{"formula": "Cd₂LaSi₂", "sg": "I4/mmm, no. 139", "xc": "r2SCAN meta-GGA", "highest vibration at Γ, without the longitudinal shift [cm⁻¹]": 371, "lowest optical vibration [cm⁻¹]": 80, "frequency of La in step with its own copies [cm⁻¹]": 91}
{"formula": "Ga₂H₁₂N₃O₁₂P₃", "sg": "C2/c, no. 15", "xc": "r2SCAN meta-GGA", "highest vibration at Γ, without the longitudinal shift [cm⁻¹]": 3530, "strongest Raman line between 700 and 1400 cm⁻¹ [cm⁻¹]": 1013, "scattering efficiency of the strongest Raman line between 700 and 1400 cm⁻¹ [10⁻⁹ per cm and steradian]": 13.2, "scattering efficiency of all the Raman lines between 700 and 1400 cm⁻¹, longitudinal ones aside [10⁻⁹ per cm and steradian]": 37.7, "share of the strongest Raman line between 700 and 1400 cm⁻¹ in the spectrum's area [%]": 4}
{"formula": "LaLu2Rh", "sg": "P4/mmm", "xc": "r2SCAN meta-GGA", "highest vibration at Γ, without the longitudinal shift [cm⁻¹]": 130, "lowest optical vibration [cm⁻¹]": 58, "frequency of La in step with its own copies [cm⁻¹]": 68}
{"formula": "B₂CaRh₃", "sg": "P6/mmm, no. 191", "xc": "r2SCAN meta-GGA", "highest vibration at Γ, without the longitudinal shift [cm⁻¹]": 604, "lowest optical vibration [cm⁻¹]": 114, "frequency of Ca in step with its own copies [cm⁻¹]": 153}
{"formula": "SrPd2As2", "sg": "I4/mmm", "xc": "r2SCAN+rVV10", "highest vibration at Γ, without the longitudinal shift [cm⁻¹]": 212, "lowest optical vibration [cm⁻¹]": 39, "frequency of Sr in step with its own copies [cm⁻¹]": 114}
{"formula": "Br₆Cs₂SnSr", "sg": "I4/m, no. 87", "xc": "r2SCAN+rVV10", "highest vibration at Γ, without the longitudinal shift [cm⁻¹]": 159, "frequency of the strongest Raman line [cm⁻¹]": 68, "scattering efficiency of the strongest Raman line above 50 cm⁻¹ [10⁻⁹ per cm and steradian]": 212.0, "scattering efficiency of all the Raman lines above 50 cm⁻¹, longitudinal ones aside [10⁻⁹ per cm and steradian]": 378.6, "share of the strongest Raman line in the area of all above 50 cm⁻¹, longitudinal ones aside [%]": 56}
{"formula": "Cs₂I₆LiSc", "sg": "P3̄m1, no. 164", "xc": "r2SCAN+rVV10", "highest vibration at Γ, without the longitudinal shift [cm⁻¹]": 302, "strongest Raman line between 120 and 400 cm⁻¹ [cm⁻¹]": 128, "scattering efficiency of the strongest Raman line between 120 and 400 cm⁻¹ [10⁻⁹ per cm and steradian]": 471.9, "scattering efficiency of all the Raman lines between 120 and 400 cm⁻¹, longitudinal ones aside [10⁻⁹ per cm and steradian]": 471.9, "share of the strongest Raman line between 120 and 400 cm⁻¹ in the spectrum's area [%]": 40}
{"formula": "cubic lead fluoride", "xc": "r2SCAN meta-GGA", "highest vibration at Γ, without the longitudinal shift [cm⁻¹]": 250, "strongest Raman line between 120 and 400 cm⁻¹ [cm⁻¹]": 250, "scattering efficiency of the strongest Raman line between 120 and 400 cm⁻¹ [10⁻⁹ per cm and steradian]": 77.6, "scattering efficiency of all the Raman lines between 120 and 400 cm⁻¹, longitudinal ones aside [10⁻⁹ per cm and steradian]": 77.6, "share of the strongest Raman line between 120 and 400 cm⁻¹ in the spectrum's area [%]": 100, "observed": "highest zone-centre phonon 257 cm⁻¹ (300 K, Raman scattering)"}
{"formula": "CsH₄PtRb₃", "sg": "I4mm, no. 107", "xc": "r2SCAN+rVV10", "highest vibration at Γ, without the longitudinal shift [cm⁻¹]": 1971, "frequency of the strongest infrared line [cm⁻¹]": 403, "share of the strongest infrared line in the strength of all [%]": 42, "strength of the strongest infrared line [km/mol per formula unit]": 3626, "strength per volume of all the infrared lines [km/mol per Å³]": 38.02}
{"formula": "ThCr2Si2-type As₂BaRu₂", "xc": "r2SCAN meta-GGA", "highest vibration at Γ, without the longitudinal shift [cm⁻¹]": 278, "lowest optical vibration [cm⁻¹]": 76, "frequency of Ba in step with its own copies [cm⁻¹]": 70}
{"formula": "K₂O₂Zn", "sg": "Ibam, no. 72", "xc": "r2SCAN meta-GGA", "highest vibration at Γ, without the longitudinal shift [cm⁻¹]": 496, "scattering efficiency of the strongest Raman line above 50 cm⁻¹ [10⁻⁹ per cm and steradian]": 21.7, "scattering efficiency of all the Raman lines above 50 cm⁻¹, longitudinal ones aside [10⁻⁹ per cm and steradian]": 102.1, "share of the strongest Raman line in the spectrum's area [%]": 21}
{"formula": "NaNbO₆W", "sg": "R3, no. 146", "xc": "r2SCAN meta-GGA", "highest vibration at Γ, without the longitudinal shift [cm⁻¹]": 997, "strongest Raman line between 120 and 400 cm⁻¹ [cm⁻¹]": 220, "scattering efficiency of the strongest Raman line between 120 and 400 cm⁻¹ [10⁻⁹ per cm and steradian]": 2431.1, "scattering efficiency of all the Raman lines between 120 and 400 cm⁻¹, longitudinal ones aside [10⁻⁹ per cm and steradian]": 7697.3, "share of the strongest Raman line between 120 and 400 cm⁻¹ in the spectrum's area [%]": 18}